* Mo3Cr (space group No. 71), biaxial ε_∥ = +1%, (001) plane: DFT (r2SCAN) V/N 14.8 Å^3/atom
* black orthorhombic CsPbI3: DFT (PBEsol) V/N 43.7 Å^3/atom [lab value: volume 44.39 Å³/atom (293 K, diffraction)]
* Mg2V2O7 (space group No. 2), biaxial ε_∥ = -2%, (010) plane: DFT (r2SCAN) V/N 11.8 Å^3/atom [lab value: unstrained Mg2V2O7 (P-1): volume 12.13 Å³/atom (diffraction)]
* PbMg4SeTe4 (space group No. 139), at 6 gigapascals: PET-MAD-S 1.6 (machine-learned potential) V/N 24.4 Å^3/atom
* Mg3CdS4 (space group Cmmm): PBEsol+D3 V/N 17.7 Å^3/atom
* Hf2NbIn (space group No. 65): MS0 V/N 20.4 Å^3/atom
* Ca3AlN3 (space group No. 123), uniaxially strained by -1% along [001]: DFT (r2SCAN) V/N 16.1 Å^3/atom
* TiSi2C3 (space group No. 156): DFT (PBEsol) V/N 11.2 Å^3/atom
* Ag2CdI4 (space group I-42m): hybrid DFT (HSE06) V/N 40.0 Å^3/atom
* In2Al2PSbAs2 (space group No. 6): DFT (PBEsol) V/N 26.2 Å^3/atom
* MgNaAgSnS4 (space group No. 82), uniaxially strained by +2.4% along [001]: DFT (r2SCAN) V/N 25.0 Å^3/atom
* Ga2Al2NSb3 (space group No. 160): DFT (r2SCAN) V/N 24.6 Å^3/atom
* TaGe2 (space group No. 129): WC V/N 16.7 Å^3/atom [lab value: TaGe2 (P6222): volume 15.79 Å³/atom (diffraction)]
* GaAl3BAs5 (space group R3m): GFN1-xTB (tight binding) V/N 20.4 Å^3/atom
* CaTa2O6 (space group C2/m): vdW-DF2 V/N 14.7 Å^3/atom [lab value: CaTa2O6 (Pnma): volume 12.41 Å³/atom (diffraction)]
* MgZn4S4Te (space group No. 160): DFT (PBEsol) V/N 21.5 Å^3/atom
* PtPd2 (space group Cmcm): DFT (PBEsol) V/N 14.7 Å^3/atom
* Ga2AlN2As (space group P3m1), at 4 GPa: PET-MAD-S 1.6 (machine-learned potential) V/N 13.8 Å^3/atom
* ordered Si0.1Ge0.9 (space group No. 119), uniaxially strained by -1.6% along [110]: DFT (r2SCAN) V/N 22.3 Å^3/atom
* MgScCuSn (space group F-43m): SOGGA11 V/N 20.6 Å^3/atom
* ordered Mg0.25Hg0.75S (space group No. 12): DFT (r2SCAN) V/N 21.6 Å^3/atom
* NbV2Mo (space group No. 216): rSCAN V/N 15.0 Å^3/atom
* LaTi2Ga4 (space group No. 139): DFT (r2SCAN) V/N 18.6 Å^3/atom
* Zr3TiC (space group No. 221): TM V/N 18.8 Å^3/atom
* Mg2CdO3 (space group No. 71): MACE-MPA-0 (machine-learned potential) V/N 12.6 Å^3/atom
* scheelite-type ScVO4 (space group No. 88): DFT (r2SCAN) V/N 10.5 Å^3/atom [lab value: ScVO4 (I41/amd): volume 11.79 Å³/atom (296 K, diffraction)]
* La2AlTe (space group No. 123): r²SCAN+rVV10 V/N 33.3 Å^3/atom
* PtCoO2 (space group No. 166): PET-OMat-S (machine-learned potential) V/N 10.5 Å^3/atom
* L12 FePd3 (space group Pm-3m), +1.5% biaxial strain in the (110) plane: DFT (LDA) V/N 13.9 Å^3/atom
* Pt3Ir3GeSi2 (space group No. 189): hybrid DFT (HSE06) V/N 14.4 Å^3/atom
* cubic BaZrO3 (space group Pm-3m), -1% uniaxial strain along [001]: DFT (PBEsol) V/N 14.5 Å^3/atom [lab value: unstrained BaZrO3 (Pm-3m): volume 14.73 Å³/atom (diffraction)]
* InGaAl2N4 (space group R3m): DFT (PBEsol) V/N 11.9 Å^3/atom